Simulation summary

Within HSE, B2 NiMn (space group Pm-3m) (+2% uniaxial strain along [001]) is found to have a cell volume per atom of 13.0 Å3/atom. Measurements on unstrained NiMn (Pm-3m) find a volume of 13.23 Å³/atom (diffraction).
Within r²SCAN, MgIrSn2 (space group Cmcm, orthorhombic) (+3% uniaxial strain along [001]) is found to have a cell volume per atom of 20.7 Å3/atom.
Within rev-vdW-DF2, 4Hb-TaSe2 (space group P63/mmc) (-1.6% uniaxial strain along [11-20]) is found to have a cell volume per atom of 21.5 Å3/atom. As measured, unstrained TaSe2 (P63/mmc) has a volume of 21.75 Å³/atom (diffraction).
Within r²SCAN, V4Mo3Fe (space group P4/mmm, tetragonal) (remark: doubtful) is found to have a cell volume per atom of 14.0 Å3/atom.